First-principles data

Ga2SbCl (P-6m2) / PBE+SOC / theoretical bandgap: 0.00 eV
spinel CdAl₂O₄ / DFT (r2SCAN) / enthalpy of formation: -2.74 eV per atom [measured: formation enthalpy = -1917 kJ/mol (298 K, Kubaschewski's thermochemical tables)]